compound	space group	case	functional	remark	result	expt.
monoclinic SbTeSe4	C2/m, monoclinic	-	PET-MAD-S 1.6 (machine-learned potential)	doubtful: it includes the strain energy of another functional's geometry	relative energy E_rel (reference: P2/m ordering) 3.260 meV atom⁻¹	-
tetragonal Nb-Pt compound Nb7Pt	I4/mmm, tetragonal	-	PBEsol	-	density of states within about 0.2 eV of the Fermi energy 0.790 states/eV per atom	-
SrIr2B2	Fddd	-	HSEsol	-	calculated band gap 0.00 eV	-
trigonal FrRbNaSb (francium rubidium sodium antimonide)	P-3m1, trigonal	-	PET-MAD-S 1.6+D3(BJ) (machine-learned potential)	-	ΔH_f -0.54 eV per atom	-
Zn6S2Te3Se	P1	at 1 GPa	MACE-MPA-0+D3(BJ) (machine-learned potential)	-	mean atomic volume 23.7 Å³/atom	-
Zr6CuZn	Pm-3	-	PET-OMat-S (machine-learned potential)	-	bulk modulus B 94 GPa	-
La2GeI2	R-3m	at 2 GPa	LDA	-	mean atomic volume 33.5 Å³/atom	La2GeI2 (R-3m) at ambient pressure: volume 37.51 Å³/atom (diffraction)
CdPbMg2O4	Pmm2	-	r2SCAN	-	absorption edge at α = 10 μm⁻¹ 2.704 eV; reflectance at 589 nm 15.75 %; RI at 589 nm 2.316; optical extinction coefficient at a wavelength of 589 nm 0.010; RI at 193 nm 1.812; optical extinction coefficient at a wavelength of 193 nm 1.062	-
WPt3	Pm-3n	-	TPSS	-	density of states within about 0.2 eV of the Fermi energy 0.337 states/eV per atom	-
SnGe3Se3Te	Amm2	+1% biaxial strain in the (100) plane	PBEsol	-	mean atomic volume 24.4 Å³/atom	-
SnS2	R-3m	at 2 GPa	TASK	-	hole effective mass m_h* harmonically averaged over directions 0.620 m_e	-
monoclinic Fe2Te3O12	P21/c, monoclinic	-	HISS	not the ground state	effective mass of electrons 1.30 m_e	-
tetragonal ordered Hf0.5Ti0.5Ag5	I4/mmm, tetragonal	+1% axial strain along [001] at fixed cross-section	MACE-MPA-0 (machine-learned potential)	-	strain energy E_s 0.607 meV atom⁻¹; uniaxial tensile stress (negative in compression) 1.055 GPa	-
rhombohedral NaUO4 (sodium uranium oxide)	R-3m, rhombohedral	ε_biax = +3.6% in the (0001) plane	PBEsol	-	density of states within about 0.2 eV of the Fermi energy 0.457 states/eV per atom; mean in-plane stress σ_∥ (positive = tensile) 9.084 GPa	-
tetragonal ordered LaIn0.5Ga0.5	P4/mmm, tetragonal	-	LDA	doubtful: it includes the strain energy of another functional's geometry	ΔH_f -0.54 eV per atom	-
tetragonal Pt-Ni compound PtNi8	I4/mmm, tetragonal	NSP calculation	r2SCAN	-	mean atomic volume 11.0 Å³/atom	-
orthorhombic VTe3 (vanadium telluride)	Cmcm, orthorhombic	under 1 GPa pressure	SG4	-	density of states within about 0.2 eV of the Fermi energy 0.514 states/eV per atom	-
monoclinic C2H4N2S2	P21/c, monoclinic	-	r2SCAN+D3(BJ)	doubtful	hole effective mass m_h* harmonically averaged over directions 1.734 m_e	-
tetragonal Mn-Au-Zn compound MnAuZn6	P4/mmm, tetragonal	ferromagnetic (110) sheets with alternating magnetization	MS0	doubtful: it includes the strain energy of another functional's geometry	ΔE vs. FM start -17.34 meV per Mn atom	-
trigonal Ca-La-Pd-Pb compound CaLaPd2Pb2	P-3m1, trigonal	-	HSE06	-	density of states within about 0.2 eV of the Fermi energy 0.378 states/eV per atom	-
orthorhombic Au-Ga-Sn compound Au2GaSn2	Cmc21, orthorhombic	+2.4% [010] uniaxial strain	r2SCAN	-	density of states within about 0.2 eV of the Fermi energy 0.244 states/eV per atom; strain energy E_s 2.953 meV atom⁻¹; uniaxial tensile stress (negative in compression) 1.615 GPa	-
cubic hafnium(IV) silicate	F-43m, cubic	-2.4% [110] uniaxial strain	r2SCAN	-	strain energy E_s 2.853 meV atom⁻¹; uniaxial tensile stress (negative in compression) -1.641 GPa	-
tetragonal Nb-Ni compound Nb5Ni2	I4/mmm, tetragonal	-	r2SCAN	-	bulk modulus B 188 GPa	-
orthorhombic Be3ZnTe3S	Imm2, orthorhombic	Cm ordered phase, 42% dissimilar pairs	PBEsol	-	calculated band gap 1.65 eV	-